DFT results

Cd8S4Se3Te in Pm by GGA-PBE => unit-cell edge length a 7.477 Å, b-axis lattice constant 4.323 Å, length of lattice vector c 14.36 Å
beta-Ga2Se3 in Cc, Si substituting for Ga (site 1 of 2), 8.33% Si by GGA-PBE => unit-cell edge length a 6.811 Å, b-axis lattice constant 11.96 Å, length of lattice vector c 6.778 Å, average distance from the impurity site to the 4 nearest atoms 2.378 Å, relative change in volume per atom 0.932 %
pyrargyrite Ag3SbS3 in #161, Pb-on-Sb substitution (PbSb), 1 out of 4 by LDA => unit-cell edge length a 10.39 Å, length of lattice vector c 9.140 Å, average distance from the impurity site to the 3 nearest atoms 2.701 Å, relative change in volume per atom -0.494 %
Mn2FeO6 in #64 by PBE+D3(BJ) (remark: not the ground state) => unit-cell edge length a 8.575 Å, b-axis lattice constant 4.937 Å, length of lattice vector c 9.250 Å, ρ 4.439 g cm⁻³, mean nearest-neighbor separation 1.903 Å, average layer-to-layer distance 4.625 Å
Ga in #64 by GGA-PBEsol (remark: doubtful: the k-mesh, or the interpolation on it, may be too coarse) => unit-cell edge length a 4.547 Å, length of lattice vector c 4.476 Å [experiment: a = 4.511, b = 7.645, c = 4.517 Å (diffraction, on the paper's own axes)]
NaLiCu2O4 in #2 by GGA-PBE => unit-cell edge length a 3.441 Å, b-axis lattice constant 5.173 Å, length of lattice vector c 5.248 Å
CdHgSTe in #156, vanadium-on-Cd substitution, (0001) biaxial strain ε∥ = +0.8% (ordered-cell indexing), 25% V by GGA-PBEsol => unit-cell edge length a 4.408 Å, length of lattice vector c 7.043 Å, average distance from the impurity site to the 4 nearest atoms 2.546 Å, relative change in volume per atom -1.250 %
tetragonal HfO2, ε_biaxial = +1%, strain plane (001) by GGA-PBE => unit-cell edge length a 3.639 Å, length of lattice vector c 5.221 Å
Sc5InN6 in #10 by GGA-PBE => unit-cell edge length a 5.576 Å, b-axis lattice constant 3.223 Å, length of lattice vector c 7.873 Å, ρ 4.973 g cm⁻³, mean nearest-neighbor separation 2.250 Å, avg. distance from In to its 6 NNs 2.330 Å
GeSi4 in #166, P-on-Si substitution (PSi) (site 2 of 4), 1 out of 24 by GGA-PBE => unit-cell edge length a 3.906 Å, length of lattice vector c 47.67 Å, average distance from the impurity site to the 4 nearest atoms 2.370 Å, relative change in volume per atom -0.668 %
Y2CoGa8 in #123 by LDA => unit-cell edge length a 4.124 Å, length of lattice vector c 10.86 Å [experiment: a = 4.226, c = 11.04 Å (Ho2CoGa8 type)]
MgCd2Zn3O6 in #156, Al-on-Zn substitution (AlZn) (site 3 of 3), x_Al = 16.7% by GGA-PBE => unit-cell edge length a 3.373 Å, length of lattice vector c 16.73 Å, average distance from the impurity site to the 4 nearest atoms 1.916 Å, relative change in volume per atom -0.556 %